DFT results

Mg2Ca (P63/mmc, #194)
functional: DFT (r2SCAN)
E_form: -0.13 eV per atom
expt.: formation enthalpy = -40.2 kJ/mol (Laves phase, 298 K, Sn solution calorimetry)

T2-Al2MgC2
functional: AFQMC on the volume (with the RPA's size correction)
B0 (AFQMC): 138 GPa
V0 (AFQMC): 11.48 A^3/atom
ΔV/V (AFQMC − DFT): 0.7 %
expt.: volume = 11.49 Å³/atom (298 K, diffraction)

ZnBeSi2P4 (I-4, #82)
functional: r2SCAN+rVV10
ρ: 2.99 g/cm³
energy relative to competing phases: 10 meV/atom
atomisation energy per atom: 4.09 eV per atom

Sr2HfS4 (Pbca), (001) surface
functional: r2SCAN+rVV10
γ_surf: 0.55 J m-2

MgCrF6 (R-3)
functional: r2SCANh
cell volume per atom: 12.0 A^3/atom
expt.: volume = 12.29 Å³/atom (diffraction)

AlAgGeTe4 (I-4, #82)
functional: DFT (r2SCAN)
magnetic moment per atom: 0.00 Bohr magnetons per atom

cubic cesium perchlorate
functional: DFT (r2SCAN)
ρ: 3.14 g/cm³
energy relative to competing phases: 32 meV/atom
atomisation energy per atom: 2.96 eV per atom
expt.: CsClO4 (phase not stated): density = 3.327 g/cm³ (277 K, orthorhombic)

Rh2CuZn3 (Cmmm)
functional: DFT (r2SCAN)
ρ: 9.86 g/cm³
energy relative to competing phases: -3 meV/atom
atomisation energy per atom: 3.58 eV per atom
electronic density of states at the Fermi level N(EF): 0.17 per eV per atom

InSiTe3 (P-31m)
functional: hybrid DFT (HSE06)
calculated electronic band gap: 0.95 eV

La3SiSb (Pnma, #62)
functional: r2SCAN+rVV10
remark: the magnetic order is undecided
highest magnetic moment on any atom: 0.17 Bohr magnetons
μ_0M_s: 0.07 T
magnitude of the spin polarisation P at the Fermi energy: 9 %

ordered Sr0.75Ca0.25S (Cmmm, #65), temperature: 300
functional: PET-OMAD, anharmonic (SCPH), on a structure that the potential relaxed and DFT didn't
static ω_min in the supercell (SCPH, ML potential, T = 300 K): 50 cm⁻¹
SCPH static frequency of the lowest cell-doubling phonon at 300 K with an MLIP: 61 cm⁻¹
lowest static optical phonon frequency at Γ, if that mode is polar (SCPH, ML potential, 300 K): 86 cm⁻¹
degree of anharmonicity at 300 K with zero-point vibrations included (SCPH, ML potential): 0.22
SCPH phonon free energy at 300 K using a machine learning interatomic potential: -20.8 meV/atom
minimum T with no imaginary phonon modes (SCPH + MLIP): 0.0 K

rock-salt yttrium arsenide
functional: the RPA on a second structure type (on r2SCAN's orbitals)
ΔE_RPA (zinc blende − this structure): 586 meV/atom
absolute RPA energy difference from the zinc-blende structure: 586 meV/atom